First-principles data

Task: estimate the HSE06 result for LiTaIrAl intermetallic [F-43m].
Answer: computed min. direct gap 2.055 eV

Task: estimate the TASK result for the lithium zinc phosphide LiZnP [F-43m] (at p = 9 GPa).
Answer: computed min. direct gap 3.670 eV

Q: What does HSE06 give for Cu2GeS3 [Imm2] (remark: doubtful)?
A: The computed min. direct gap is 0.749 eV.
In the lab, Cu2GeS3 (Cc) shows a band gap of 1.65 eV (powder, 295 K, quantum-efficiency edge).

Task: estimate the HSE06 result for 15R-SiC [R3m] (+1.6% biaxial strain in the (11-20) plane).
Answer: computed min. direct gap 4.166 eV, E(ε) − E(0) 9.374 meV atom⁻¹ and mean biaxial stress (tension positive) 8.929 GPa
Experiment gives unstrained SiC (3C, F-43m) a smallest direct gap of 6.0 eV (298 K).

Task: estimate the HSE06 result for SnCd2SiAs4 [I-4].
Answer: computed min. direct gap 0.875 eV and harmonic average of the effective mass of holes over crystal directions 0.148 m₀

Q: What does HSEsol give for SiGe [P-3m1]?
A: The computed min. direct gap is 0.732 eV.

Q: What does HISS give for Cd3S2Te [Imm2]?
A: The computed min. direct gap is 1.755 eV.

Task: estimate the r2SCAN+D4 result for the rubidium gold silver telluride Rb2AuAgTe2 [C2/m].
Answer: computed min. direct gap 1.959 eV

Task: estimate the r2SCAN0 result for the rubidium gold sulfide RbAuS [Cmcm].
Answer: computed min. direct gap 4.087 eV

Task: estimate the HISS result for Zr3GeO8 [I-42m] (sheared by +0.75% between the [001] and [110] axes).
Answer: computed min. direct gap 6.847 eV

Task: estimate the LDA result for Al2S3 [C2/m] (-3% biaxial strain in the (001) plane, other dimensions held).
Answer: computed min. direct gap 2.196 eV
Experiment gives unstrained Al2S3 (P61) a band gap of 4.1 eV.

Task: estimate the r2SCAN result for the potassium calcium tantalum oxide K2CaTa2O7 [I4/mmm].
Answer: computed min. direct gap 3.058 eV

Task: estimate the r2SCAN result for SnScSbTe4 [R3m].
Answer: computed min. direct gap 0.532 eV

Q: What does LDA give for the magnesium hafnium nitride MgHfN2 [R-3m]?
A: The computed min. direct gap is 2.251 eV.

Q: What does PBEsol give for In6P5Sb [C222]?
A: The computed min. direct gap is 0.214 eV.
Experimentally, In6P5Sb (alloy, F-43m) has a band gap of 1.03 eV (film, 10 K, fit to optical absorption spectrum).

Q: What does r2SCAN+rVV10 give for Hg2Cd4Se2TeS3 [C2]?
A: The computed min. direct gap is 0.588 eV.